DFT results

hexagonal ZrNi$_2$Be$_3$ (P6/mmm, #191) by r²SCAN (remark: the magnetic order is undecided) => largest atomic moment 0.09 μB, magnetisation 0.06 T, size of the spin polarisation at Fermi level 17 %, lead of parallel spins over the best other order 2 meV per magnetic atom
delafossite CuScO$_2$ (R$\bar{3}$m, #166) by the Bethe-Salpeter equation (on r²SCAN's bands) => binding energy of the lowest singlet exciton by the Bethe-Salpeter equation 0.280 eV, height of the first bright exciton above the lowest singlet 0.000 meV, total oscillator strength of the first bright exciton 3.68 per nm³ [measured: exciton binding = 0.38 eV (the top of a reported range from 0.3 eV)]
rhombohedral RbTlTe$_2$O$_6$ (R3m, #160) by HSE => theoretical least direct gap 0.80 eV
trigonal SbTeI (P3m1, #156) by an independent-particle absorption spectrum (r²SCAN+rVV10, shifted to HSE06's gap) => limiting solar efficiency of a film 100 nm thick 26.4 %, birefringence at 589 nm 0.428, refractive index at 589 nm 4.49, theoretical height of the onset of absorption above the band gap 0.04 eV
tetragonal TlAlO$_2$ (I$\bar{4}$2d, #122) by r²SCAN+rVV10 => volume 14.9 Å³/atom [measured: TlAlO2 (R-3m): volume = 14.90 Å³/atom (diffraction)]
monoclinic HgBi$_2$P$_2$ (C2/m, #12) by r²SCAN with spin-orbit coupling => inversion energy by r2SCAN (negative if inverted) -0.21 eV
LiCoS2 (P-3m1) by r²SCAN => density 3.81 g/cm³, energy above competing phases -4 meV/atom, cohesive energy 3.95 eV/atom
tetragonal CaNiC (P4$_2$/mmc, #131) by r²SCAN => magnetic moment 0.00 μB/atom
Cu2ZnGa (Pnma) by r²SCAN => volume 12.8 Å³/atom
cubic La$_3$Cu$_3$P$_4$ (I$\bar{4}$3d, #220) by r²SCAN => static dielectric constant 26.3
tetragonal Ba$_3$Sc$_2$H$_2$O$_5$ (I4/mmm, #139) by r²SCAN+rVV10 => magnetic moment 0.00 μB/atom
MgCl2 (Pnnm) by r²SCAN+rVV10 => density 2.48 g/cm³, energy above competing phases 18 meV/atom, cohesive energy 3.69 eV/atom [measured: MgCl2 (R-3m): cohesive energy = 1032.4 kJ/mol (enthalpy of atomisation at 298 K); MgCl2 (hexagonal, R-3m): density = 2.325 g/cm³ (observed)]
monoclinic Tl$_2$FeGaS$_4$ (C2, #5) by r²SCAN+rVV10 => electron effective mass 5.23 m_e
trigonal Cs$_2$ScInI$_6$ (P$\bar{3}$m1, #164) by r²SCAN+rVV10 => density 4.12 g/cm³, energy above competing phases 52 meV/atom, cohesive energy 3.09 eV/atom
LiBiS2 (Pnma) by r²SCAN => theoretical band gap 1.90 eV
FeSi-type RuSi (P2$_1$3, #198) by r²SCAN => volume 13.0 Å³/atom